When gallium orthotantalate(110) surface in I4₁/amd (4.5 Å thin film) is calculated with HSE06@PBE, the calculated minimum vertical band gap is 4.254 eV.
In experiments on SrCl2 (Fm-3m), the band gap is 7.5 eV. We ran HSE06@PBE on strontium dichloride in Pnnm and found that its calculated minimum vertical band gap is 6.731 eV.
Experiment gives LiNbO3 (R3c) a smallest direct gap of 4.3 eV (single crystal, 298 K, direct transition). When ilmenite-type LN in R-3 is calculated with optB88-vdW, the calculated minimum vertical band gap is 3.917 eV.
When ordered Si₀.₅Ge₀.₅(100) surface in Iba2 (d_slab = 6.8 Å, hydrogen termination) is calculated with r2SCAN meta-GGA, the calculated minimum vertical band gap is 1.081 eV.
We ran HSE06 hybrid DFT on the (11-20) surface of CsRbTiF6 in P3m1 (6.0 Å film) and found that its calculated minimum vertical band gap is 7.167 eV.
We ran HSE06 hybrid DFT on GaAlNP(11-20) surface in P3m1 (5.2 Å thin film) and found that its calculated minimum vertical band gap is 2.492 eV.
When bulk TiO2 (anatase, I41/amd) is measured, the smallest direct gap is 3.98 eV (experiment quoted from earlier work). We ran HSE06 hybrid DFT on titania(010) surface in Pnma (7.5 Å thin film) and found that its calculated minimum vertical band gap is 4.795 eV.
When a (0001) film of CdSnO3 (about 15 Å thick (on the ordered crystal's own axes)) is calculated with DFT (PBE), the calculated minimum vertical band gap is 1.650 eV.
When the (110) surface of β-Zn2V2O7 in C2/m (5.0 Å film) is calculated with HSE06 hybrid DFT, the calculated minimum vertical band gap is 4.014 eV.
When antifluorite dirubidium selenide(110) surface (17.2 Å thin film) is calculated with PBE0@PBE, the calculated minimum vertical band gap is 3.156 eV.
We ran DFT (PBE) on GeCSi₄ in P-1 and found that its calculated minimum vertical band gap is 0.651 eV.
We ran PBE+D3(BJ) on a 2D form of ordered W₀.₅Mo₀.₅O₂ in Cm (number of layers: 2) and found that its calculated minimum vertical band gap is 1.539 eV.
As measured, bulk CdCl2 (R-3m) has a band gap of 6.4 eV (single crystal, near-normal-incidence reflectance). We ran r²SCAN+D3(BJ) on a 2D form of cadmium(II) chloride in R-3m (number of layers: 3) and found that its calculated minimum vertical band gap is 4.365 eV.
When PbBi₂Te₄ in R3m is calculated with HSE06 hybrid DFT (remark: doubtful: the gap is so narrow that the bands may be crossed or inverted), the calculated minimum vertical band gap is 0.098 eV.
When bulk InGaZnO4 (R-3m) is measured, the band gap is 3.27 eV (powder, optical gap). We ran DFT (PBE) on indium gallium zinc oxide(11-20) surface in R3m (8.4 Å thin film) and found that its calculated minimum vertical band gap is 1.472 eV.
We ran DFT-LDA on InScO₃(100) surface in C2/m (5.7 Å thin film) and found that its calculated minimum vertical band gap is 1.933 eV.
In experiments on bulk ZnTe (cubic, F-43m), the band gap is 2.2 eV (298 K). When zinc-blende ZnTe(110) surface (13.1 Å thin film) is calculated with HSE06@PBE, the calculated minimum vertical band gap is 2.328 eV.
When Si₃C₅ in Cm is calculated with HSE06@PBE (remark: doubtful: the step to a band edge, which was taken from another method's bands, may not hold here), the calculated minimum vertical band gap is 1.139 eV.
We ran DFT (PBE) on BaMgC2O6 in R-3m and found that its calculated minimum vertical band gap is 4.155 eV.
We ran r2SCAN meta-GGA on InGa₂Sb₃(100) surface in I-4m2 (8.8 Å thin film) and found that its calculated minimum vertical band gap is 0.715 eV.
Measurements on bulk LiCl (Fm-3m) find a band gap of 9.4 eV. When the (001) surface of rock-salt LiCl in Fm-3m (12.7 Å film) is calculated with HSEsol, the calculated minimum vertical band gap is 7.132 eV.
When ordered Sn₀.₅Si₀.₅O₂(100) surface in P-42₁m (4.5 Å thin film) is calculated with PBEsol+D3(BJ), the calculated minimum vertical band gap is 2.676 eV.
As measured, SiO2 (P42/mnm) has an optical gap of 8.75 eV (single crystal, 290 K, optical absorption threshold). We ran HSE06@PBE on silicon dioxide in P2₁ and found that its calculated minimum vertical band gap is 7.424 eV.
When SiH in P-3m1 is calculated with LDA (VWN), the calculated minimum vertical band gap is 2.072 eV.